{"formula": "monoclinic La₂Mg₃N₄", "sg": "C2/c", "xc": "r2SCAN meta-GGA", "volume [Å³/atom]": 15.0}
{"formula": "triclinic YTiF₆", "sg": "P1̄", "xc": "r²SCAN+U", "volume [Å³/atom]": 17.3}
{"formula": "rhombohedral SrCa(CO₃)₂", "sg": "R3̄", "measured": "SrCa(CO3)2 (Pmc21): volume 12.24 Å³/atom (diffraction)", "xc": "r2SCAN meta-GGA", "volume [Å³/atom]": 13.3}
{"formula": "rhombohedral MgTcO₃", "sg": "R3c", "xc": "HSE06 hybrid DFT", "volume [Å³/atom]": 10.5}
{"formula": "CoSb2Te5", "sg": "P-1", "xc": "r²SCAN+rVV10", "volume [Å³/atom]": 29.7}
{"formula": "monoclinic Nb₃V₂Te₄", "sg": "C2/m", "case": "NM calculation", "xc": "r2SCAN meta-GGA", "volume [Å³/atom]": 22.7}
{"formula": "hexagonal ThTe₂", "sg": "P6̄2m", "xc": "GGA-PBEsol", "volume [Å³/atom]": 30.0}
{"formula": "orthorhombic Ba₃ZnTiN₄", "sg": "Pnna", "case": "NM calculation", "xc": "r2SCAN meta-GGA", "volume [Å³/atom]": 18.4}
{"formula": "monoclinic Cu₃HfO₅", "sg": "Cm", "xc": "r2SCAN meta-GGA", "volume [Å³/atom]": 11.4}
{"formula": "tetragonal CuO", "sg": "I4₁/acd", "measured": "CuO (C2/c): volume 10.11 Å³/atom (diffraction)", "xc": "r²SCAN+U", "volume [Å³/atom]": 9.7}
{"formula": "Na2Fe2F7", "sg": "Imma", "xc": "r²SCAN+U", "volume [Å³/atom]": 13.0}
{"formula": "tetragonal MgCo", "sg": "P4/nmm", "measured": "MgCo (Fd-3m): volume 15.57 Å³/atom (diffraction)", "xc": "r2SCAN meta-GGA", "volume [Å³/atom]": 15.4}